| compound | symmetry | case | functional | remark | result | observed |
|---|---|---|---|---|---|---|
| Co3CuNi4 | P4/mmm | using the Co3CuAl4 cell parameters | PBEsol | - | calculated bandgap 0.00 eV | - |
| AlGa | R-3m | - | HSE06 | - | electronic DOS in a window of about ±0.2 eV centered on the Fermi energy 0.335 states/eV per atom; mean magnitude of the group velocity on the Fermi surface 16.17 10⁵ m/s | - |
| PuAsTe | P4/nmm | - | WC | - | net magnetic moment μ 1.58 μB per atom | - |
| YAlCu2O2Se2 | P4mm | - | PBEsol | - | formation enthalpy -1.59 eV/atom | - |
| Mn3Si | Pm-3n | at 8 GPa | PBEsol | - | average volume per atom 10.3 Å³/atom | Mn3Si (Fm-3m) at ambient pressure: volume 11.67 Å³/atom (diffraction) |
| Sn2P3O10 | Cm | - | LDA | - | electronic DOS in a window of about ±0.4 eV centered on the Fermi energy 0.233 states/eV per atom | - |
| LaScAl2O6 | P4/mmm | at 3 GPa | PBEsol | - | hole effective mass (harmonic mean over directions) 0.823 m_0 | - |
| chalcopyrite silver gallium telluride | - | uniaxial strain ∥ [110]: -1% | PBEsol | - | average volume per atom 29.7 Å³/atom | unstrained AgGaTe2 (I-42d): volume 29.51 Å³/atom (diffraction) |
| β-MoSi2 | P6222 | +0.8% biaxial strain in the (10-10) plane | r2SCAN | - | calculated bandgap 0.16 eV | - |
| CoRhAs2 | P-3m1 | - | PBEsol | - | formation enthalpy -0.37 eV/atom | - |
| Mg2WO5 | Cmcm | - | r2SCAN | - | average volume per atom 12.0 Å³/atom | - |
| ZrTaTi2V2Ru2 | P-4m2 | - | PET-OMat-S (machine-learned potential) | - | shear modulus (VRH average) 56.84 GPa; polycrystalline Young's modulus (Hill) 151.2 GPa; elastic modulus C11 223.4 GPa; elastic modulus C12 121.0 GPa; elastic modulus C13 103.9 GPa; elastic modulus C33 231.5 GPa | - |
| W3Nb3Pt2 | Pmm2 | - | PET-OMat-S (machine-learned potential) | - | formation enthalpy -0.21 eV/atom | - |
| CrGaF6 | R-3 | - | PBEsol+DMFT | - | largest paramagnetic-state d-shell local moment at long times 2.945 Bohr magnetons; largest instantaneous d-shell moment m_inst 3.025 Bohr magnetons | - |
| Rb3NbO4 | I-42m | +1.5% (100) biaxial strain | PBEsol | - | average volume per atom 24.1 Å³/atom | - |
| HfMn2Ni9 | P4/mmm | +1.5% uniaxial strain along [100] | HSE06 | - | calculated bandgap 0.00 eV | - |
| CsFe2Sb2 | I4/mmm | - | r2SCAN | doubtful | elastic modulus C11 31.88 GPa; elastic modulus C12 44.93 GPa; elastic modulus C13 27.39 GPa; elastic modulus C33 76.78 GPa; elastic modulus C44 30.55 GPa | - |
| InGa3N2As2 | Cm | at 3 GPa | OFR2 | - | calculated bandgap 0.00 eV | - |
| AgGaSnSe4 | Imma | - | r2SCAN | - | shear modulus (VRH average) 18.66 GPa; polycrystalline Young's modulus (Hill) 50.93 GPa; Poisson's ratio (Voigt–Reuss–Hill average) 0.364; speed of sound (longitudinal, polycrystalline) 3.841 km/s; transverse sound velocity v_t of the polycrystalline aggregate 1.774 km/s | - |
| ordered Ga0.4Sc0.6N | C2/m | - | PBEsol | - | formation enthalpy -1.28 eV/atom | - |
| Ca2RuZnO6 | I4/m | - | HSE06 | - | largest single-site spin moment (m_max) 1.201 Bohr magnetons | - |
| BaSr5O6 | C2/m | - | HSE06 | - | calculated minimum direct band gap 4.447 eV | - |
| ordered Mg0.25Zn0.75O | Cm | - | HSE06@PBE | - | calculated minimum direct band gap 3.132 eV | Mg0.25Zn0.75O (alloy, P63mc): band gap 3.83 eV (film, optical absorption) |
| SnTe | I4/mmm | - | SCAN | - | electronic DOS in a window of about ±0.2 eV centered on the Fermi energy 0.161 states/eV per atom; mean magnitude of the group velocity on the Fermi surface 4.833 10⁵ m/s | - |